DFT results

delafossite ScCuO2 (R-3m), Ta substituting for Cu, 1 in 7 by DFT-HSE06 => calculated largest eigenvalue gap in the neighborhood of the Fermi level 1.341 eV, calculated HOMO-LUMO gap 1.341 eV, total spin moment per cell 2 Bohr magnetons, max. atomic spin moment m_s 0.613 Bohr magnetons; vs measured: undoped ScCuO2 (3-layer polytype, R-3m): optical gap 3.88 eV (powder, UV-vis absorption spectra)
α-V₂Zn₃O₈, Ti dopant on a vanadium site, substituted fraction x = 1/4 by DD-r²SCANH (remark: doubtful: a hybrid seldom loses a moment, so this one has probably kept a false state from its start) => calculated largest eigenvalue gap in the neighborhood of the Fermi level 4.041 eV, calculated HOMO-LUMO gap 0.000 eV, total spin moment per cell 0.000 Bohr magnetons, max. atomic spin moment m_s 0.156 Bohr magnetons; vs measured: undoped V2Zn3O8 (Cmce): band gap 2.96 eV (powder, UV-vis absorption edge with integrating sphere)